DFT results

Within PBEsol, InWN3 (Pmc21) (+1% biaxial strain in the (001) plane) (remark: doubtful) is found to have a lattice constant a of 3.605 Å. Within r2SCAN, IrPd$_{2}$ (I4/mmm, #139) is found to have a lattice constant a of 2.756 Å, a lattice constant c of 11.61 Å, a density of 15.25 g/cm³, a mean distance to the nearest neighbour of 2.720 Å, a shortest distance from Ir to its first shell of neighbours of 2.720 Å and a longest distance from Ir to its first shell of neighbours of 2.756 Å. Na$_{2}$Al$_{2}$As$_{3}$ (P2$_{1}$/c, #14) ((010) in-plane biaxial strain of +1.2%) was studied in HSE06, where its lattice constant a equals 13.28 Å, its lattice constant b equals 6.687 Å, its lattice constant c equals 14.65 Å, its density equals 3.316 g/cm³, its mean distance to the nearest neighbour equals 2.616 Å and its shortest distance from Al to its first shell of neighbours equals 2.447 Å. In the lab, Na2Al2As3 (P21/c) shows a = 13.114, b = 6.71, c = 14.448 Å (diffraction structure determination, on the paper's own axes). Within HSE06, FeSi-type RuSi (P213) (-0.75% biaxial strain in the (111) plane) is found to have a lattice constant a of 4.666 Å, a density of 8.444 g/cm³, a mean distance to the nearest neighbour of 2.357 Å, a shortest distance from Si to its first shell of neighbours of 2.353 Å and a longest distance from Si to its first shell of neighbours of 2.920 Å. In the lab, unstrained RuSi (P213) shows a = 4.701 Å (powder). In the lab, unstrained RuSi (cubic, T^4, P213) shows a density of 8.3 g/cm³. NbSn2S6 (C2/m) (+1.5% uniaxial strain along [001]) was studied in r2SCAN+D3(BJ), where its lattice constant a equals 13.22 Å, its lattice constant b equals 3.548 Å, its lattice constant c equals 8.839 Å, its density equals 4.314 g/cm³, its mean distance to the nearest neighbour equals 2.508 Å and its shortest distance from Nb to its first shell of neighbours equals 2.471 Å. Ta$_{5}$Pd$_{2}$ (I4/mmm, #139) was studied in r2SCAN, where its lattice constant a equals 3.286 Å, its lattice constant c equals 22.21 Å, its density equals 15.47 g/cm³, its mean distance to the nearest neighbour equals 2.773 Å, its shortest distance from Ta to its first shell of neighbours equals 2.716 Å and its longest distance from Ta to its first shell of neighbours equals 3.342 Å. BaPdRhGe$_{2}$ (F222, #22) (at 0.5 gigapascals) was studied in r2SCAN, where its lattice constant a equals 6.287 Å, its lattice constant b equals 11.86 Å, its lattice constant c equals 17.56 Å, its density equals 7.487 g/cm³, its mean distance to the nearest neighbour equals 2.640 Å and its shortest distance from Pd to its first shell of neighbours equals 2.476 Å. Ta3TeSe5 (Cm) was studied in r2SCAN+D3(BJ), where its lattice constant a equals 14.03 Å, its lattice constant b equals 3.491 Å, its lattice constant c equals 8.962 Å, its density equals 8.603 g/cm³, its mean distance to the nearest neighbour equals 2.566 Å and its β of the conventional cell equals 110.4 °. Within r2SCAN, In$_{3}$Ga$_{4}$BSb$_{8}$ (P3m1, #156) (+1.2% strain applied along the [11$\bar{2}$0] axis) is found to have a lattice constant a of 4.359 Å, a lattice constant c of 28.98 Å, a density of 5.556 g/cm³, a mean distance to the nearest neighbour of 2.639 Å, a shortest distance from Sb to its first shell of neighbours of 2.320 Å and a longest distance from Sb to its first shell of neighbours of 2.831 Å. Within HSE06+D3, CBr4 (I-42m) (at 3 GPa) is found to have a lattice constant a of 5.314 Å, a lattice constant c of 8.945 Å, a density of 4.360 g/cm³, a mean distance to the nearest neighbour of 1.922 Å, a shortest distance from Br to its first shell of neighbours of 1.922 Å and a longest distance from Br to its first shell of neighbours of 1.922 Å. Experimentally, CBr4 (C2/c) at ambient pressure has a density of 3.42 g/cm³. SrCa2YTe4 (P2/m) was studied in r2SCAN, where its lattice constant a equals 7.811 Å, its lattice constant b equals 4.498 Å, its lattice constant c equals 7.850 Å, its density equals 4.894 g/cm³, its mean distance to the nearest neighbour equals 3.164 Å and its β of the conventional cell equals 109.3 °. Within r2SCAN, Hf$_{3}$Zr$_{3}$CoBi$_{2}$ (P$\bar{6}$2m, #189) is found to have a lattice constant a of 7.843 Å, a lattice constant c of 3.646 Å, a density of 10.99 g/cm³, a mean distance to the nearest neighbour of 2.824 Å, a shortest distance from Bi to its first shell of neighbours of 3.026 Å and a longest distance from Bi to its first shell of neighbours of 3.092 Å. CoPt7Ge4 (Pm) (+1% biaxial strain in the (001) plane) was studied in PBEsol, where its lattice constant a equals 5.713 Å, its lattice constant b equals 4.040 Å, its lattice constant c equals 7.692 Å, its density equals 16.04 g/cm³, its mean distance to the nearest neighbour equals 2.467 Å and its shortest distance from Pt to its first shell of neighbours equals 2.429 Å. Co$_{2}$Ga$_{3}$ (P$\bar{3}$m1, #164) (+2% strain applied along the [0001] axis) was studied in r2SCAN, where its lattice constant a equals 3.971 Å, its lattice constant c equals 4.940 Å, its density equals 8.051 g/cm³, its mean distance to the nearest neighbour equals 2.423 Å, its shortest distance from Ga to its first shell of neighbours equals 2.394 Å and its longest distance from Ga to its first shell of neighbours equals 2.905 Å. Within r2SCAN+D3(BJ), Bi$_{8}$Te$_{3}$ (R$\bar{3}$m, #166) (-1% strain applied along the [0001] axis) is found to have a lattice constant a of 4.491 Å, a lattice constant c of 65.94 Å, a density of 8.887 g/cm³, a mean distance to the nearest neighbour of 3.084 Å, a shortest distance from Te to its first shell of neighbours of 3.083 Å and a longest distance from Te to its first shell of neighbours of 3.256 Å. Ag4Cu3Al (I4/mmm) was studied in r2SCAN, where its lattice constant a equals 3.956 Å, its lattice constant c equals 15.11 Å, its density equals 9.113 g/cm³, its mean distance to the nearest neighbour equals 2.718 Å, its shortest distance from Ag to its first shell of neighbours equals 2.706 Å and its longest distance from Ag to its first shell of neighbours equals 2.798 Å. Within r2SCAN, Hg7Se6Te (R3m) (at 1.5 GPa) is found to have a lattice constant a of 4.376 Å, a lattice constant c of 75.04 Å, a density of 8.027 g/cm³, a mean distance to the nearest neighbour of 2.664 Å, a shortest distance from Se to its first shell of neighbours of 2.630 Å and a longest distance from Se to its first shell of neighbours of 2.672 Å. MnPtAl (P6$_{3}$/mmc, #194) was studied in r2SCAN, where its lattice constant a equals 4.327 Å, its lattice constant c equals 5.505 Å, its density equals 10.31 g/cm³ and its mean distance to the nearest neighbour equals 2.583 Å. Ti$_{3}$Nb$_{3}$Ge$_{4}$ (Amm2, #38) ((001) in-plane biaxial strain of -2%) was studied in r2SCAN, where its lattice constant a equals 3.438 Å, its lattice constant b equals 9.419 Å, its lattice constant c equals 9.808 Å, its density equals 7.453 g/cm³, its mean distance to the nearest neighbour equals 2.560 Å and its shortest distance from Nb to its first shell of neighbours equals 2.625 Å. Within PBEsol, Fe$_{4}$IrAl$_{5}$ (P4/mmm, #123) ((001) in-plane biaxial strain of +1.6%) is found to have a lattice constant a of 2.929 Å, a lattice constant c of 14.11 Å, a density of 7.551 g/cm³, a mean distance to the nearest neighbour of 2.496 Å, a longest distance from Al to its first shell of neighbours of 3.106 Å and a strain normal to the (001) plane of -1.439 %. C$_{6}$H$_{8}$As$_{2}$ (P2$_{1}$/c, #14) was studied in r2SCAN+D3(BJ), where its lattice constant a equals 5.021 Å, its lattice constant b equals 5.479 Å, its lattice constant c equals 13.14 Å, its density equals 2.250 g/cm³, its mean distance to the nearest neighbour equals 1.226 Å and its β of the conventional cell equals 110.1 °. TaMoRh2 (P4/mmm) was studied in r2SCAN, where its lattice constant a equals 2.790 Å, its lattice constant c equals 23.27 Å, its density equals 13.28 g/cm³, its mean distance to the nearest neighbour equals 2.753 Å, its shortest distance from Ta to its first shell of neighbours equals 2.781 Å and its longest distance from Ta to its first shell of neighbours equals 2.806 Å. Within HSE06, PbCd3SeTe3 (Pmm2) is found to have a lattice constant a of 4.710 Å, a lattice constant b of 9.253 Å, a lattice constant c of 6.704 Å, a density of 5.718 g/cm³ and a mean distance to the nearest neighbour of 2.796 Å. Within HSE06+D3, KSbI4 (C2/m) is found to have a lattice constant a of 14.07 Å, a lattice constant b of 4.462 Å, a lattice constant c of 8.704 Å, a density of 4.178 g/cm³, a mean distance to the nearest neighbour of 3.098 Å and a β of the conventional cell of 103.5 °. Li$_{2}$TlGaSe$_{4}$ (C2, #5) was studied in PBEsol, where its lattice constant a equals 8.349 Å, its lattice constant b equals 11.42 Å, its lattice constant c equals 5.905 Å, its density equals 5.035 g/cm³ and its mean distance to the nearest neighbour equals 2.472 Å. Ni$_{5}$Ag$_{3}$ (Fmmm, #69) (-1.2% strain applied along the [100] axis) was studied in r2SCAN, where its lattice constant a equals 5.265 Å, its lattice constant b equals 7.399 Å, its lattice constant c equals 10.71 Å, its density equals 9.824 g/cm³, its mean distance to the nearest neighbour equals 2.535 Å and its shortest distance from Ni to its first shell of neighbours equals 2.474 Å. SrCaY4O8 (F-43m) was studied in HSE06, where its lattice constant a equals 9.677 Å, its density equals 4.480 g/cm³ and its mean distance to the nearest neighbour equals 2.286 Å. La$_{6}$CoSn$_{2}$ (P$\bar{6}$2m, #189) ((0001) in-plane biaxial strain of +1.5%) was studied in r2SCAN, where its lattice constant a equals 8.591 Å, its lattice constant c equals 4.412 Å, its density equals 6.653 g/cm³, its mean distance to the nearest neighbour equals 3.172 Å, its shortest distance from Co to its first shell of neighbours equals 2.905 Å and its longest distance from Co to its first shell of neighbours equals 2.905 Å. Within HSE06, Mg$_{2}$PbZnTe$_{4}$ (Pm, #6) is found to have a lattice constant a of 7.620 Å, a lattice constant b of 4.548 Å, a lattice constant c of 8.692 Å, a density of 5.042 g/cm³, a mean distance to the nearest neighbour of 2.756 Å and a β of the conventional cell of 114.6 °. foordite (tin niobate) (-3.6% strain applied along the [100] axis) was studied in r2SCAN, where its lattice constant a equals 16.56 Å, its lattice constant b equals 4.956 Å, its lattice constant c equals 5.613 Å, its density equals 5.776 g/cm³, its mean distance to the nearest neighbour equals 1.905 Å and its shortest distance from O to its first shell of neighbours equals 1.833 Å. As measured, SnNb2O6 (C2/c) has a = 17.12 Å (film, 20 nm, X-ray diffraction, on the paper's own axes). Within r2SCAN, Sb (Im-3m) (at 4 GPa) is found to have a lattice constant a of 3.706 Å, a density of 7.944 g/cm³, a mean distance to the nearest neighbour of 3.210 Å, a shortest distance from Sb to its first shell of neighbours of 3.210 Å, a longest distance from Sb to its first shell of neighbours of 3.210 Å and a change in volume of -5.225 %. As measured, Sb (α, R-3m) at ambient pressure has a density of 6.68 g/cm³. C$_{6}$H$_{10}$Cl$_{4}$N$_{4}$Sn (P$\bar{1}$, #2) was studied in HSE06+D3, where its lattice constant a equals 7.169 Å, its lattice constant b equals 7.429 Å, its lattice constant c equals 7.478 Å, its density equals 1.882 g/cm³, its mean distance to the nearest neighbour equals 1.286 Å and its shortest distance from H to its first shell of neighbours equals 1.038 Å.